Computed values

We ran DFT-r2SCAN on HfTiSiGe (space group P2₁/m) ((001) in-plane biaxial strain of +1.6%) and found that its electronic DOS in a window of about ±0.2 eV centered on the Fermi energy is 0.368 states/eV per atom, its strain energy is 6.539 meV/atom and its mean in-plane stress σ∥ (positive = tensile) is 3.932 GPa.
When Nb₂Pt₃ (space group I4/mmm) is calculated with PET-OMAD-S (machine-learned potential), the average volume per atom is 16 Å^3/atom.
We ran DFT-r2SCAN on V₅Ge₃ (space group P6₃/mcm) ((0001) in-plane biaxial strain of -1.5%) (remark: doubtful) and found that its average volume per atom is 14 Å^3/atom. When unstrained V5Ge3 (P63/mcm) is measured, the volume is 14.23 Å³/atom (diffraction).
We ran DFT-HSE06 on Zn₄SiGe₃As₈ (space group C2) (remark: doubtful: it includes the strain energy of another functional's geometry) and found that its ΔHf is -0.2 eV per atom.